Calculated properties

SOGGA predicts that HgMg3Se3Te (P3m1) (+2.4% biaxial strain in the (11-20) plane) has a calculated direct band gap of 0.251 eV.

DFT (r2SCAN) predicts that Ca2SrTi2O7 (I4/mmm, No. 139) has a calculated direct band gap of 2.660 eV.

hybrid DFT (HSE06) gives NiAs-type MgTe (P63/mmc) (+1.5% biaxial strain in the (11-20) plane) a calculated direct band gap of 2.653 eV. Measurements on unstrained MgTe (F-43m) find a band gap of 3.5 eV (quoted in the Experimental column of Table 1).

rVV10 predicts that C2H6Zn (P2_1/c, No. 14) has a calculated direct band gap of 4.293 eV.

hybrid DFT (HSE06) gives Y2SiMoO8 (I-4, No. 82) (keeping the Y2GeMoO8 lattice) a calculated direct band gap of 3.913 eV.

evGW0@r²SCAN predicts that sodium cadmium phosphate (I-4, No. 82) has a calculated direct band gap of 6.905 eV.

DFT (r2SCAN) gives ZrSn2S5Se (P3m1, No. 156) (keeping the TiSn2S5Se lattice) a calculated direct band gap of 1.533 eV.

HLE17 predicts that ordered Ga0.5Al0.5N (R3m, No. 160) has a calculated direct band gap of 3.206 eV.

DD-RSH-CAM gives AlBN2 (P-4m2, No. 115) (pressurized to 10 GPa) a calculated direct band gap of 5.294 eV.

hybrid DFT (HSE06) predicts that Ba2SbNbO6 (C2/m, No. 12) has a calculated direct band gap of 2.244 eV.

N12-SX gives RbO2Cl (Cmcm, No. 63) ((001) biaxial strain, ε = -0.5%) a calculated direct band gap of 4.855 eV.

hybrid DFT (HSE06) gives sinoite (disilicon dinitride oxide) ((001) biaxial strain, ε = +3%) a calculated direct band gap of 6.144 eV.